formula  space group  case  measured  theory  remark  result
D022 Al3V  -  +2.25% [100]/[001] shear strain  -  DFT-HSE06  -  average DOS within approximately ±0.2 eV of the Fermi level 0.141 states/eV per atom; E_strained − E_unstrained 2.578 meV/atom; τ 2.558 GPa
Zn4BeSeTe4  #44  under biaxial strain of +0.75% in the (001) plane  -  DFT-HSE06  -  computed energy gap 2.32 eV
ZnSiPBi  #24  -  -  DFT-PBEsol  -  computed energy gap 0.00 eV
Pt2LaSrAs2  #164  -  -  DFT-r2SCAN  -  phonon contribution to the basal-plane electrical resistivity at 300 K 16.50 uOhm cm; ρ_c (phonon-limited, 300 K) 1131 uOhm cm; electron-phonon coupling constant λ 0.304; mean free path of electrons at 300 K 12.63 nm
WZrN  #74  -  -  DFT-r2SCAN  -  cell volume per atom 13.5 Å^3/atom
MgCdSSe  #160  under biaxial strain of +0.75% in the (0001) plane  -  PET-OMat-S+D3(BJ) (machine-learned potential)  -  E_strained − E_unstrained 0.785 meV/atom; half-trace of the in-plane stress tensor (compression negative) 0.656 GPa
TeSe2  #12  uniaxial strain ∥ [001]: +1%  -  HSE06+D3(BJ)  doubtful: it relaxed to a cell whose proportions differ from the given one's by over 8%  computed energy gap 0.39 eV
Sr2Au3Ge  R-3m  -0.75% biaxial strain in the (0001) plane  -  WC  -  average DOS within approximately ±0.2 eV of the Fermi level 0.420 states/eV per atom
Ni3Mo3Al5Ti  #35  -  -  SG4  -  average DOS within approximately ±0.4 eV of the Fermi level 0.665 states/eV per atom
NbMoCu2Al4  P-4m2  -  -  DFT-PBEsol  -  K_0 147 GPa
B33 TiNi  #63  under biaxial strain of -0.5% in the (001) plane  unstrained TiNi (P21/m): volume 13.69 Å³/atom (diffraction)  r2SCAN+rVV10  -  cell volume per atom 13.3 Å^3/atom
AcZn2PN4  I-42m  -  -  DFT-PBEsol  -  cell volume per atom 12.3 Å^3/atom
kesterite SnZnCu2S4  -  uniaxial strain ∥ [001]: +3%  unstrained SnZnCu2S4 (I-4): volume 20.02 Å³/atom (293 K, diffraction)  HSE12s  -  cell volume per atom 20.5 Å^3/atom
ordered Zn0.5Cd0.5At2  #82  superlattice period 1 + 1  -  DFT-HSE06  -  computed energy gap 2.59 eV
Co2La2Ca  #10  -  -  DFT-PBEsol  -  average DOS within approximately ±0.4 eV of the Fermi level 1.219 states/eV per atom; maximum zone-centre vibrational frequency of the computational cell 177.1 cm^-1
ordered Sn0.5Ge0.5  #166  at p = 0.5 GPa  -  DFT-r2SCAN  -  cell volume per atom 28.9 Å^3/atom